DFT results

With hybrid DFT (HSE06), we obtain for As1 Bi1 Se2 Te1 (space group R3m) a computed VBM–CBM gap of 0.69 eV.
Calculations on orthorhombic perovskite barium cerium oxide(010) (space group Pnma) with DFT (r2SCAN) yield a surface energy γ of 0.83 J m-2.
With DFT (r2SCAN), we obtain for Ag2 O4 Sn1 Sr1 (space group C2/m) a net magnetization of 0.00 μB per atom.
With DFT (r2SCAN), we obtain for SrLa3As3 (space group R3c) (no spin) a formation energy per atom of -1.50 eV per atom.
Calculations on O5 Sr3 V1 (space group Pnma) with r2SCAN+U yield a D$_{calc}$ of 4.81 g/cm³ and a formation energy ΔE$_{cp}$ relative to the most competing phases of 70 meV atom⁻¹.
With DFT (r2SCAN), we obtain for N1 O2 Zr6 (space group Pnnm) an atomic volume of 16.0 A^3/atom.
With r2SCAN+rVV10, we obtain for Ge1 O1 Sn1 (space group P2$_{1}$/m) an atomic volume of 18.9 A^3/atom.
Calculations on Bi1 Fe12 O19 (space group Cmcm) with r2SCAN+U yield an atomic volume of 10.9 A^3/atom.
Calculations on chromium diboride (CrB$_{2}$) (space group Cmmm) with DFT (r2SCAN) (remark: the magnetic order is undecided) yield a net magnetization of 0.65 μB per atom.
Calculations on α-copper(I) gallium oxide with DFT (r2SCAN) yield a net magnetization of 0.00 μB per atom.
In the lab, Co2GeO4 (Fd-3m) shows a band gap of 3.16 eV (diffuse reflectance). Calculations on cobalt orthogermanate (Co$_{2}$GeO$_{4}$) (space group I$\bar{4}$2d) with hybrid DFT (HSE06) yield a computed VBM–CBM gap of 3.12 eV.
Calculations on Cu1 Zn1 (space group P2$_{1}$3) with DFT (r2SCAN) yield a net magnetization of 0.00 μB per atom.